Simulation summary

## clinopyroxene NaInGe2O6, V_{O}^{0} (2-fold site), 40-atom supercell
r²SCAN results
calculated max. energy gap near EF: 3.208 eV
calculated E_LUMO − E_HOMO: 3.208 eV

## monoclinic ZrO2 [P21/c], Rh substituting for Zr, 1 in 8
DD-RSH-CAM results
remark: doubtful
calculated max. energy gap near EF: 3.518 eV
lab value: undoped ZrO2 (P21/c): band gap 5.5 eV

## tetragonal AgIn3P2Se2 [P-4m2, #115], Pb_{In} (next to 4 P), 1 in every 12 substituted
HSE06 results
calculated max. energy gap near EF: 0.363 eV
calculated E_LUMO − E_HOMO: 0.000 eV

## NaCaIrH6 [F-43m], neutral Ir-on-Na antisite, 72-atom cell
r2SCAN+D3(BJ) results
calculated max. energy gap near EF: 1.381 eV
calculated E_LUMO − E_HOMO: 1.381 eV

## wurtzite GaN [P63mc]
HISS results
calculated max. energy gap near EF: 4.050 eV
calculated E_LUMO − E_HOMO: 4.050 eV
lab value: band gap 3.4 eV (wurtzite, at Γ)

## Nb3Ni5Sb5 [P1], Ti substituting for Nb (site 1 of 2), 1 in 6
r²SCAN results
calculated max. energy gap near EF: 0.525 eV
calculated E_LUMO − E_HOMO: 0.000 eV

## orthorhombic BaCO3 [Ama2, #40]
RS-DDH results
calculated max. energy gap near EF: 7.996 eV
calculated E_LUMO − E_HOMO: 7.996 eV

## rhombohedral Sb2Se2Te [R3m, #160], Ir_{Sb} (next to 6 Se), 1 in every 14 substituted
HISS results
calculated max. energy gap near EF: 0.595 eV
calculated E_LUMO − E_HOMO: 0.595 eV

## monoclinic SnGeBi2Se5 [Cm, #8], Ag_{Sn}, 1 in every 4 substituted
HSE06 results
remark: doubtful: the k-mesh, or the interpolation on it, may be too coarse
calculated max. energy gap near EF: 0.623 eV

## monoclinic ordered Sn0.25Ge0.75Te [Pm, #6], V_{Ge}^{0} (site 3 of 3), 32-atom supercell
HSE06 results
calculated max. energy gap near EF: 0.623 eV
calculated E_LUMO − E_HOMO: 0.000 eV

## orthorhombic ordered ZrBr2.5Cl0.5 [Amm2, #38], V_{Zr}^{0}, 32-atom supercell
r²SCAN results
remark: doubtful
calculated max. energy gap near EF: 0.799 eV

## rhombohedral perovskite BiAlO3
HSE12 results
calculated max. energy gap near EF: 4.599 eV
calculated E_LUMO − E_HOMO: 4.599 eV

## tetragonal Cd2SnSe4 [I-42m, #121], Zn_{Cd}, 1 in every 10 substituted
r²SCAN results
calculated max. energy gap near EF: 1.518 eV
calculated E_LUMO − E_HOMO: 1.518 eV

## tetragonal Ba4SbSe2Br [I4/mmm, #139]
HSE06 results
calculated max. energy gap near EF: 1.179 eV
calculated E_LUMO − E_HOMO: 1.179 eV

## Pb3Zr2TiO9 [Cm]
DD-RSH-CAM results
calculated max. energy gap near EF: 4.790 eV
calculated E_LUMO − E_HOMO: 4.790 eV

## Ge5Si [C2], In substituting for Ge (site 4 of 6), 1 in 40
PBEsol results
calculated max. energy gap near EF: 0.298 eV
calculated E_LUMO − E_HOMO: 0.000 eV

## rhombohedral ScZn3GaO6 [R3m, #160], V_{O}^{0} (site 3 of 6), 33-atom supercell
PBEsol results
calculated max. energy gap near EF: 0.832 eV
calculated E_LUMO − E_HOMO: 0.832 eV

## rhombohedral In6PAs5 [R3, #146]
HISS results
calculated max. energy gap near EF: 0.916 eV
calculated E_LUMO − E_HOMO: 0.916 eV

## tetragonal AgInS2, Sc_{In}, 1 in every 8 substituted
HSE06 results
calculated max. energy gap near EF: 1.772 eV
calculated E_LUMO − E_HOMO: 1.772 eV
lab value: undoped AgInS2 (chalcopyrite, I-42d): band gap 1.87 eV (300 K)

## NaAlF4 [P21/m]
HSE06 results
calculated max. energy gap near EF: 9.021 eV
calculated E_LUMO − E_HOMO: 9.021 eV

## trigonal ZrSn2S3Se3 [P3m1, #156]
HSE06+D3(BJ) results
calculated max. energy gap near EF: 1.120 eV
calculated E_LUMO − E_HOMO: 1.120 eV

## KCuH2 [C2/m], neutral H vacancy (site 1 of 2), 32-atom cell
DD-r2SCANH results
calculated max. energy gap near EF: 1.726 eV
calculated E_LUMO − E_HOMO: 1.726 eV
M_tot per cell: 1 μB
largest atomic spin magnetic moment: 0.023 μB

## MnP4 [Cc]
DD-r2SCANH results
calculated max. energy gap near EF: 1.170 eV
calculated E_LUMO − E_HOMO: 1.170 eV
lab value: MnP4 (monoclinic 8-layer (8L), C2/c): band gap 0.28 eV (single crystal, thermal gap, twice the resistivity activation energy, resistivity vs temperature)

## Mg6CdZnO8 [C2/m]
HSE06 results
calculated max. energy gap near EF: 4.441 eV
calculated E_LUMO − E_HOMO: 4.441 eV